DFT results

Compound	Space group	observed	Functional	Result
RbK2FeO5	I4/mcm	-	r2SCAN	calculated minimum direct energy gap 1.24 eV
Si2(NH3)NH3Cl10	P1	-	r²SCAN+D4	magnetic moment per atom 0.0 Bohr magnetons per atom
Rb2Au2Si	Fd-3m	-	PBE	calculated band gap 0.0 eV
CaFe5As3	P2_1/m	-	r2SCAN	enthalpy of formation -0.3 eV atom⁻¹
tin selenohypodiphosphate	R-3	-	optB86b-vdW	magnetic moment per atom 0.0 Bohr magnetons per atom
RbSe	P-62m	-	PBE	enthalpy of formation -0.9 eV atom⁻¹
ZrCl3	Cmcm	ZrCl3 (C2/m): volume 40.84 Å³/atom (diffraction)	r²SCAN+D4	V/N 25 A^3/atom
KMn2Zn2As3	Pmmm	-	r2SCAN	maximum magnetic moment on an individual atom 3.97 Bohr magnetons; saturation magnetic polarisation Js 0.00 T; energy advantage of parallel spin alignment over the best alternative arrangement -245.5 meV per magnetic atom
Na2UTiO6	R-3	-	r2SCAN	calculated band gap 2.3 eV
CaMg2TeO6	P-1	-	r2SCAN	V/N 12 A^3/atom
Y4Cu3AuO12	Pm	-	r2SCAN	magnetic moment per atom 0.0 Bohr magnetons per atom
LaCo2	R3m	-	r2SCAN	V/N 17 A^3/atom
Au4In3Sn5	P-4m2	-	r2SCAN	magnetic moment per atom 0.0 Bohr magnetons per atom
potassium fluorochromate	Cc	-	r²SCAN+rVV10	enthalpy of formation -2.2 eV atom⁻¹
potassium dithionate	P-3m1	K2S2O6 (P321): volume 17.40 Å³/atom (diffraction)	PBE	V/N 17 A^3/atom
Rb6Cu2F9	Cm	-	PBE	maximum magnetic moment on an individual atom 0.69 Bohr magnetons; saturation magnetic polarisation Js 0.03 T; energy advantage of parallel spin alignment over the best alternative arrangement 0.0 meV per magnetic atom
LiZrNi2H6	P4/mmm	-	PBEsol	magnetic moment per atom 0.0 Bohr magnetons per atom
C3H3S2Br	Cmcm	-	r²SCAN+D4	magnetic moment per atom 0.0 Bohr magnetons per atom
NiBe5	F-43m	-	r2SCAN	magnetic moment per atom 0.0 Bohr magnetons per atom
KNiCoF6	Cccm	-	r²SCAN+U	density 3.73 g/cc; formation energy ΔEcp relative to the most competing phases 37 meV/atom
Y7Ir5Te8	Amm2	-	r²SCAN+rVV10	bulk elastic modulus 72 GPa
TlIr3S5	C2/m	-	HSE06	calculated minimum direct energy gap 1.28 eV
YCo3Ni2	P6/mmm	-	a learned potential, on a structure that the potential relaxed and DFT didn't	volume of the MLFF-optimized structure without DFT optimization 13.58 A^3/atom; E_f (MLIP energy and geometry, not DFT-relaxed) -0.197 eV atom⁻¹; energy relative to competing phases from a machine-learning potential, on a geometry optimized with the potential but not with DFT 39 meV/atom
SrEuH4	P2_1/m	-	r²SCAN+rVV10	V/N 14 A^3/atom